Simulation summary

DFT-LDA run on alpha-NaS (P-62m) finished: volume = 20.7 A^3/atom; vs expt.: NaS (R-3m): volume = 26.23 Å³/atom (diffraction)